First-principles data

strained cells' levels (r2SCAN, without spin-orbit coupling) predicts that AgZnGaS3 (space group Cm, #8) has a holes' deformation potential of 2.2 eV. r2SCAN+rVV10 predicts that LiCuIn2Te4 (space group I-42m) has a bulk modulus of 39 GPa. DFT-r2SCAN gives LaGaAs2 (space group Cmc21, #36) a static dielectric constant of 26.2. DFT-r2SCAN predicts that the (110) surface of chalcopyrite ZnSnP2 (space group I-42d) has an ionization energy of 5.37 eV. Measurements on ZnSnP2 (I-42d) find an ionisation energy of 5.2 eV. G₀W₀@r2SCAN predicts that AlBO3 (space group C2/c) has a calculated least direct gap by G0W0 with spin-orbit coupling of 8.58 eV and a calculated excess of the least direct gap over the band gap by G0W0 with spin-orbit coupling of 0.00 eV. phonons at Γ and the response to a field (r2SCAN+rVV10) gives SnGeTeS (space group R3m) (temperature: 300, bands: hse06, carriers: holes, doping: 19) a static permittivity, as AMSET was given it of 59.2 and a polar phonon's effective energy of 25 meV. r2SCAN+rVV10 gives the (100) facet of In2ZrSe3 (space group P21/m, #11) a surface energy of 0.25 J/m². Boltzmann equation in PET-MAD, on a structure that the potential relaxed and DFT didn't gives Hg2GeTe4 (space group I-4, #82) (temperature: 300) a mean lattice thermal conductivity at 300 K by the Boltzmann equation in a learned potential of 1.04 W/(m K), a lattice thermal conductivity in its best direction at 300 K by the Boltzmann equation in a learned potential of 1.16 W/(m K), a lattice thermal conductivity in its worst direction at 300 K by the Boltzmann equation in a learned potential of 0.81 W/(m K), a ratio of the best direction's lattice thermal conductivity to the worst's at 300 K by the Boltzmann equation in a learned potential of 1.44, a mean lattice thermal conductivity with one isotope of each element at 300 K by the Boltzmann equation in a learned potential of 1.05 W/(m K) and a mean width of the phonons, as a share of their frequency, at 300 K by the Boltzmann equation in a learned potential of 2.90 %. In experiments on it, the thermal conductivity is 1 W/(m K) (polycrystal, 323 K, less the electrons' part). linear response in r2SCAN gives 211 MAX phase Ti2AlC an electron-phonon coupling λ of 0.16. Boltzmann equation in PET-MAD, on a structure that the potential relaxed and DFT didn't predicts that Cs2RbInAs2 (space group Ibam, #72) (temperature: 300) has a mean lattice thermal conductivity at 300 K by the Boltzmann equation in a learned potential of 0.66 W/(m K), a lattice thermal conductivity in its best direction at 300 K by the Boltzmann equation in a learned potential of 0.87 W/(m K), a lattice thermal conductivity in its worst direction at 300 K by the Boltzmann equation in a learned potential of 0.44 W/(m K), a ratio of the best direction's lattice thermal conductivity to the worst's at 300 K by the Boltzmann equation in a learned potential of 1.96, a mean lattice thermal conductivity with one isotope of each element at 300 K by the Boltzmann equation in a learned potential of 0.66 W/(m K) and a mean width of the phonons, as a share of their frequency, at 300 K by the Boltzmann equation in a learned potential of 3.20 %. r2SCAN+U predicts that Zn2WO4 (space group C2/c) has a formation energy of -1.71 eV per atom. DFT-r2SCAN predicts that the (021) surface of HfCoAl2 (space group Cmcm) (no spin) has a work function of 4.06 eV. DFT-r2SCAN gives YIn4O6 (space group I4/mmm, #139) a shear modulus of 36 GPa and a Young's modulus of 98 GPa. DD-r2SCANH with spin-orbit coupling predicts that Ca4ZrTi3Si4O20 (space group P-1, #2) has a calculated band gap of 6.06 eV. DFT-r2SCAN predicts that MgAgAs (space group F-43m, #216) has a shear modulus of 11 GPa and a Young's modulus of 31 GPa. a learned potential, on a structure that the potential relaxed and DFT didn't predicts that NiCu2Zn3Al2 (space group R-3m) has a volume by a learned potential, on a structure that it relaxed and DFT didn't of 14.74 Å³ per atom, a formation energy by a learned potential, on a structure that it relaxed and DFT didn't of -0.141 eV per atom and an energy above rivals by a learned potential, on a structure that it relaxed and DFT didn't of 145 meV per atom.